Computed values

ordered LaYTe0.5Se1.5At2 (Cm) | rVV10 | average electron effective mass 1.36 mₑ
SiO2 (C2), -2.4% biaxial strain in the (010) plane | non-SCC DFTB (tight binding) | lowest zone-center optical phonon frequency (negative if imaginary) 48.82 cm-1
GaBNP (Pmc21), -2.4% uniaxial strain along [100] | r2SCAN | volume per atom 11.6 Å³/atom
ZnCo2V (Fm-3m) | PBEsol | lowest zone-center optical phonon frequency (negative if imaginary) 223.8 cm-1
CCl4 (I-42m) | vdW-DF-cx | lowest zone-center optical phonon frequency (negative if imaginary) 45.27 cm-1
L21 TiMnCo2 | PET-OMat-S (machine-learned potential) | volume per atom 12.5 Å³/atom
LaHS2 (P21/m), -3% uniaxial strain along [100] | HISS | theoretical energy gap 3.70 eV
tetragonal rutile SnO2, +3.6% uniaxial strain along [001] | r2SCAN+D3(BJ) | theoretical energy gap 1.51 eV; vs experiment: unstrained SnO2 (P42/mnm): band gap = 3.5 eV (approximate)
ordered SnSe1.25Te0.75 (P3m1) | r2SCAN+rVV10 | formation enthalpy -0.11 eV/atom
MoGeSi (C2/m) | r2SCAN | room-temperature resistivity 19.1 micro-ohm cm
ZrV5C6 (P4/mmm) | r2SCAN | near-Fermi-level density of states (DOS, window half-width ≈ 0.4 eV) 0.560 states/eV per atom
AlScO3 (P21/m), +3% biaxial strain in the (100) plane, other dimensions held | rigid-ion Morse (force field) | strain-induced change in total energy 23.58 meV per atom | mean biaxial stress (tension positive) 10.12 GPa
ordered Hg0.25Mg0.75Te (Amm2), -1% uniaxial strain along [001] | PBEsol | strain-induced change in total energy 0.204 meV per atom | σ (uniaxial, tension positive) -0.192 GPa
Cs2SiP2 (Ibam) | r2SCAN | volume per atom 33.4 Å³/atom; vs experiment: volume = 32.66 Å³/atom (diffraction)
Ga2At3 (I41/amd), +1.5% biaxial strain in the (110) plane, other dimensions held | PET-MAD-S 1.6 (machine-learned potential) (remark: without LO-TO splitting) | highest Γ-point phonon frequency 118 cm-1
B19 PtV (Pmma) | PET-OMAD-S (machine-learned potential) | bulk modulus B 248 GPa
GaInZn4O7 (P63/mmc), -2.4% biaxial strain in the (0001) plane | PBEsol | strain-induced change in total energy 11.98 meV per atom | mean biaxial stress (tension positive) -7.054 GPa
ScInN2 (I41/amd), at 10 GPa | DD-RSH-CAM | theoretical smallest direct gap 3.136 eV
AlNiMo (Imma) | r2SCAN | electron-phonon coupling constant λ 0.345 | electronic MFP λe (T = 300 K) 5.357 nm
ordered In0.75Ga0.25P0.75As0.25 (Cm), +2.4% biaxial strain in the (001) plane | DSH | theoretical smallest direct gap 0.924 eV
AuCd (Pnma), on the lattice of AuGa | MACE-MPA-0 (machine-learned potential) | lowest zone-center optical phonon frequency (negative if imaginary) 49.40 cm-1
ordered In0.75Ga0.25Te (Cmcm) | r2SCAN | formation enthalpy -0.37 eV/atom
Au5Nb (Cmmm), -1.6% uniaxial strain along [001] | PBEsol | near-Fermi-level density of states (DOS, window half-width ≈ 0.2 eV) 0.848 states/eV per atom | strain-induced change in total energy 0.588 meV per atom | σ (uniaxial, tension positive) -0.853 GPa
ordered HgPbS0.5Se0.5Te (Cmm2) | r2SCAN | theoretical density 6.723 g/cm3 | average nearest-neighbour interatomic distance 2.746 Å | a-axis lattice constant 8.957 Å | cell length b 9.861 Å | c-axis length 6.610 Å | Pb-site bond length averaged over the 4 nearest neighbours 3.014 Å